LiCaPaF8 in I-4
functional: r2SCAN shifted to the HSE06 gap
long-wavelength refractive index: 1.53
high-frequency dielectric constant: 2.35
refractive index n (λ = 589 nm): 1.55
birefringence in the long-wavelength limit: 0.034
Δn at 589 nm: 0.036
Abbe number (ν_d): 57

Ag3Mg2F7 in I4/mmm
functional: r2SCAN shifted to the HSE06 gap
long-wavelength refractive index: 1.61
high-frequency dielectric constant: 2.58
refractive index n (λ = 589 nm): 1.62
birefringence in the long-wavelength limit: 0.015
Δn at 589 nm: 0.018
Abbe number (ν_d): 49

BaHgSnS4 in Ama2
functional: r2SCAN+rVV10 shifted to the HSE06 gap
long-wavelength refractive index: 2.34
high-frequency dielectric constant: 5.48
refractive index n (λ = 589 nm): 2.48
birefringence in the long-wavelength limit: 0.187
Δn at 589 nm: 0.214
Abbe number (ν_d): 12

BaYCuO3 in Cmcm
functional: r2SCAN shifted to the HSE06 gap
long-wavelength refractive index: 2.00
high-frequency dielectric constant: 4.00
refractive index n (λ = 589 nm): 2.05
birefringence in the long-wavelength limit: 0.084
Δn at 589 nm: 0.103
Abbe number (ν_d): 26

SrO2 in Immm
functional: r2SCAN shifted to the HSE06 gap
long-wavelength refractive index: 1.69
high-frequency dielectric constant: 2.85
refractive index n (λ = 589 nm): 1.71
birefringence in the long-wavelength limit: 0.175
Δn at 589 nm: 0.181
Abbe number (ν_d): 54

lead bromoiodide in Pnma
functional: r2SCAN+rVV10 shifted to the HSE06 gap
long-wavelength refractive index: 2.53
high-frequency dielectric constant: 6.42
refractive index n (λ = 589 nm): 2.73
birefringence in the long-wavelength limit: 0.129
Δn at 589 nm: 0.173
Abbe number (ν_d): 10

MgBeGeO4 in I-4
functional: r2SCAN shifted to the HSE06 gap
long-wavelength refractive index: 1.67
high-frequency dielectric constant: 2.80
refractive index n (λ = 589 nm): 1.69
birefringence in the long-wavelength limit: 0.002
Δn at 589 nm: 0.001
Abbe number (ν_d): 59

SrCa2SnTe4 in P2/m
functional: r2SCAN+rVV10 shifted to the HSE06 gap
long-wavelength refractive index: 2.84
high-frequency dielectric constant: 8.07
refractive index n (λ = 589 nm): 3.28
birefringence in the long-wavelength limit: 0.055
Δn at 589 nm: 0.145
direct-transition absorption onset at α = 1 × 10⁴ cm⁻¹: 2.41 eV

CsNaTcI6 in P312
functional: r2SCAN+rVV10 shifted to the HSE06 gap
long-wavelength refractive index: 2.08
high-frequency dielectric constant: 4.33
refractive index n (λ = 589 nm): 2.45
birefringence in the long-wavelength limit: 0.035
Δn at 589 nm: 0.190
direct-transition absorption onset at α = 1 × 10⁴ cm⁻¹: 2.26 eV

PaO2Br in Cmcm
functional: r2SCAN shifted to the HSE06 gap+SOC
long-wavelength refractive index: 2.05
high-frequency dielectric constant: 4.20
refractive index n (λ = 589 nm): 2.12
birefringence in the long-wavelength limit: 0.114
Δn at 589 nm: 0.154
Abbe number (ν_d): 19

Cu6TaVTe8 in P-4m2
functional: r2SCAN+rVV10 shifted to the HSE06 gap
long-wavelength refractive index: 3.17
high-frequency dielectric constant: 10.0
refractive index n (λ = 589 nm): 4.34
birefringence in the long-wavelength limit: 0.001
Δn at 589 nm: 0.084
direct-transition absorption onset at α = 1 × 10⁴ cm⁻¹: 1.87 eV

TmHIBr in R3m
functional: r2SCAN+rVV10 shifted to the HSE06 gap
long-wavelength refractive index: 2.22
high-frequency dielectric constant: 4.94
refractive index n (λ = 589 nm): 2.31
birefringence in the long-wavelength limit: 0.053
Δn at 589 nm: 0.068
Abbe number (ν_d): 20

Ba3GaN3 in P63/m
functional: r2SCAN shifted to the HSE06 gap
long-wavelength refractive index: 2.55
high-frequency dielectric constant: 6.51
refractive index n (λ = 589 nm): 2.97
birefringence in the long-wavelength limit: 0.497
Δn at 589 nm: 0.846
direct-transition absorption onset at α = 1 × 10⁴ cm⁻¹: 1.61 eV

Na2RhF8 in C2/m
functional: r2SCAN shifted to the HSE06 gap
long-wavelength refractive index: 1.69
high-frequency dielectric constant: 2.87
refractive index n (λ = 589 nm): 1.80
birefringence in the long-wavelength limit: 0.185
Δn at 589 nm: 0.211
direct-transition absorption onset at α = 1 × 10⁴ cm⁻¹: 2.19 eV

GaNb3(PO4)6 in R3
functional: r2SCAN shifted to the HSE06 gap
long-wavelength refractive index: 1.78
high-frequency dielectric constant: 3.16
refractive index n (λ = 589 nm): 1.82
birefringence in the long-wavelength limit: 0.014
Δn at 589 nm: 0.016
Abbe number (ν_d): 25

CaEuH2Br2 in P4mm
functional: r2SCAN shifted to the HSE06 gap
long-wavelength refractive index: 1.94
high-frequency dielectric constant: 3.77
refractive index n (λ = 589 nm): 2.01
birefringence in the long-wavelength limit: 0.039
Δn at 589 nm: 0.050
Abbe number (ν_d): 14

Cs5ReO6 in C2/m
functional: r2SCAN shifted to the HSE06 gap
long-wavelength refractive index: 1.99
high-frequency dielectric constant: 3.96
refractive index n (λ = 589 nm): 2.07
birefringence in the long-wavelength limit: 0.033
Δn at 589 nm: 0.041
Abbe number (ν_d): 16

norsethite barium magnesium carbonate in R-3m
functional: r2SCAN shifted to the HSE06 gap
long-wavelength refractive index: 1.65
high-frequency dielectric constant: 2.71
refractive index n (λ = 589 nm): 1.66
birefringence in the long-wavelength limit: 0.165
Δn at 589 nm: 0.173
Abbe number (ν_d): 69
experiment: refractive index 1.694 (at 589 nm, in the basal plane, 298 K, immersion)

NaTl3Zn2F8 in P-3m1
functional: r2SCAN shifted to the HSE06 gap
long-wavelength refractive index: 1.71
high-frequency dielectric constant: 2.93
refractive index n (λ = 589 nm): 1.74
birefringence in the long-wavelength limit: 0.030
Δn at 589 nm: 0.033
Abbe number (ν_d): 31

Ba2FeTiO6 in Fm-3m
functional: r2SCAN+U shifted to the HSE06 gap
long-wavelength refractive index: 2.74
high-frequency dielectric constant: 7.51
refractive index n (λ = 589 nm): 3.85
direct-transition absorption onset at α = 1 × 10⁴ cm⁻¹: 1.89 eV
computed absorption edge offset above E_g: 0.28 eV
direct-transition absorption onset at α = 10 × 10⁴ cm⁻¹: 1.94 eV

Ag8GeS6 in Pmn21
functional: r2SCAN shifted to the HSE06 gap
long-wavelength refractive index: 2.77
high-frequency dielectric constant: 7.70
refractive index n (λ = 589 nm): 2.91
birefringence in the long-wavelength limit: 0.011
Δn at 589 nm: 0.075
direct-transition absorption onset at α = 1 × 10⁴ cm⁻¹: 1.26 eV

alpha-iron tetraphosphide
functional: r2SCAN shifted to the HSE06 gap
long-wavelength refractive index: 3.68
high-frequency dielectric constant: 13.5
refractive index n (λ = 589 nm): 4.19
birefringence in the long-wavelength limit: 0.065
Δn at 589 nm: 0.073
direct-transition absorption onset at α = 1 × 10⁴ cm⁻¹: 2.31 eV

Ba4PCl5 in Immm
functional: r2SCAN+rVV10 shifted to the HSE06 gap
long-wavelength refractive index: 1.93
high-frequency dielectric constant: 3.72
refractive index n (λ = 589 nm): 2.07
birefringence in the long-wavelength limit: 0.045
Δn at 589 nm: 0.125
direct-transition absorption onset at α = 1 × 10⁴ cm⁻¹: 2.39 eV

Li2GdYF8 in I-4
functional: r2SCAN shifted to the HSE06 gap
long-wavelength refractive index: 1.46
high-frequency dielectric constant: 2.13
refractive index n (λ = 589 nm): 1.46
birefringence in the long-wavelength limit: 0.012
Δn at 589 nm: 0.013
Abbe number (ν_d): 130